formula, symmetry, case, experiment, method, remark, result
Pb3HfNb2O9, "Cmmm, #65", (100) in-plane biaxial strain of +1%, -, WC, -, cell volume per atom 13.6 A^3/atom
Li2CdMn3O8, "R-3m, #166", -, -, DFT (PBE), doubtful, CBM effective mass 1.70 m₀
Sn2MnO4, Fd-3m, -, -, PBE+U, -, cell volume per atom 14.9 A^3/atom
Cu3PAs, "P-6m2, #187", pressure: 8 GPa, -, DFT (PBEsol), -, unit-cell edge length a 3.697 Å; c 6.616 Å; density 6.289 g/cm^3; average nearest-neighbor distance 2.197 Å; shortest As–neighbor distance in the first coordination shell 2.432 Å; longest As–X distance (X = first-shell neighbor) 2.432 Å
PbZnS2, "R-3m, #166", -, -, LAK, -, harmonic average of the effective mass of holes over crystal directions 0.409 m₀
beta-GaS, P63/mmc, started as P63/mmc, band gap 2.5 eV, HSE06@PBE, -, calculated band gap E_g 2.27 eV
Sn5SiGe6, "P31m, #157", (0001) in-plane biaxial strain of +1%, -, DFT (PBE), -, (0001) out-of-plane strain -0.385 %
TaB2, "P63/mmc, #194", -, -, MACE-MPA-0 (machine-learned potential), -, lowest Γ-point phonon frequency excluding acoustic modes (imaginary reported as negative) 80.18 cm⁻¹
B2 MgPd, -, -, volume 15.78 Å³/atom (diffraction), CHGNet 0.3.0 (machine-learned potential), -, cell volume per atom 16.2 A^3/atom
ordered Sn0.5Ge0.5, "I-4m2, #119", +2% uniaxial strain parallel to [110], -, GFN1-xTB (tight binding), -, E_strained − E_unstrained 2.865 meV/atom; uniaxial normal stress (compression negative) 2.171 GPa
Sn2GeSeTe2, "P-3m1, #164", "[0001], [1-100] shear strain component = +3.6%", -, optB88-vdW, -, E_strained − E_unstrained 5.512 meV/atom; shear stress σ_s 1.621 GPa
HfSnO4, P21, on the lattice of HfTiO4, -, DFT (PBEsol), doubtful, harmonic average of the effective mass of holes over crystal directions 2.696 m₀
Al3V3N8, Pm, -, -, DFT (PBEsol), -, formation enthalpy -0.88 eV per atom
MgCd2ZnO4, "Amm2, #38", -, -, DFT (PBEsol), -, formation enthalpy -1.53 eV per atom
Cu6InSn, "P4/mmm, #123", (001) in-plane biaxial strain of +1%, -, DFT (PBE), -, unit-cell edge length a 3.908 Å; c 7.679 Å; density 8.706 g/cm^3; average nearest-neighbor distance 2.738 Å; shortest Sn–neighbor distance in the first coordination shell 2.736 Å; longest Sn–X distance (X = first-shell neighbor) 2.763 Å
TiSiC2, P3m1, -, -, PET-MAD-S 1.6 (machine-learned potential), -, stiffness matrix element C44 95.53 GPa; isotropic Poisson ratio (VRH) 0.278; longitudinal acoustic velocity (polycrystalline average) 9.457 km s⁻¹; transverse wave speed c_T in a polycrystalline solid 5.241 km s⁻¹; θ_D^el 765.3 K
Mg3Ag4In, "R-3m, #166", (0001) in-plane biaxial strain of +0.5%, -, revTPSS, -, calculated band gap E_g 0.00 eV
LaYSc2O6, "Pm, #6", -, -, DFT (PBE), -, unit-cell edge length a 6.162 Å; b 3.639 Å; c 6.199 Å; density 4.955 g/cm^3; average nearest-neighbor distance 2.129 Å; conventional unit-cell parameter β 94.15 deg
ordered Sn0.5Si0.5O2, "P-3m1, #164", -, -, PBE+U, -, harmonic average of the effective mass of holes over crystal directions 2.120 m₀
ScGaAl2N4, "P3m1, #156", ordered P3m1 structure with 30% unlike-atom pairs, -, AM05, -, cell volume per atom 11.6 A^3/atom
HgS, "F-43m, #216", keeping the HgSe lattice, "HgS (F-43m): optical gap 0.54 eV (film, absorption edge from transmission and reflection)", hybrid DFT (HSE06), -, calculated band gap E_g 0.00 eV
Al2SbAs, P-4m2, -, -, RPBE, -, arithmetic mean of the Voigt and Reuss shear moduli 33.30 GPa; Hill Young's modulus E_H 82.78 GPa; stiffness matrix element C11 103.8 GPa; stiffness matrix element C12 19.40 GPa; stiffness matrix element C13 37.93 GPa
AlPN2, -, "free-standing 2D crystal, in-plane ε_xx = ε_yy = +1.6%", -, DFT (PBE), doubtful, harmonic average of the effective mass of holes over crystal directions 1.434 m₀
GaCN2, "P63/mmc, #194", -, -, PET-OMAD-S (machine-learned potential), -, stiffness matrix element C44 52.65 GPa
orthorhombic BaSi2, Pnma, -, volume 29.03 Å³/atom (diffraction), DFT (PBE), -, cell volume per atom 29.5 A^3/atom
NaCdSb, "Pnma, #62", -, -, DFT (PBEsol), without LO-TO splitting, highest optical phonon frequency at Γ 154 cm⁻¹
Sb2As2Se3Te3, "Pm, #6", "ε = +2.4% along [100], all other strain components zero", -, DFT (LDA), doubtful: the gap is so narrow that the bands may be crossed or inverted, calculated minimum direct band gap 0.340 eV
CdZnAl4O8, "Cm, #8", "[010], [100] shear strain component = +2.25%", -, DFT (PBEsol), -, E_strained − E_unstrained 0.585 meV/atom; shear stress σ_s 0.807 GPa
Ta2NbC3, P-6, -, -, PET-OMat-S (machine-learned potential), -, arithmetic mean of the Voigt and Reuss shear moduli 120.4 GPa; Hill Young's modulus E_H 311.5 GPa; stiffness matrix element C11 377.6 GPa; stiffness matrix element C12 194.5 GPa; stiffness matrix element C13 137.1 GPa; stiffness matrix element C33 585.0 GPa
Zr3Mo2VN6, "P3m1, #156", -, -, SevenNet-l3i5 (machine-learned potential), without LO-TO splitting, highest optical phonon frequency at Γ 616 cm⁻¹
LiNiSn2, P-3m1, -, -, DFT (PBE), -, cell volume per atom 20.2 A^3/atom
ordered W0.5Mo0.5S2, -, "free-standing 2D crystal, in-plane ε_xx = ε_yy = +2.25%", -, TPSS, -, calculated band gap E_g 1.39 eV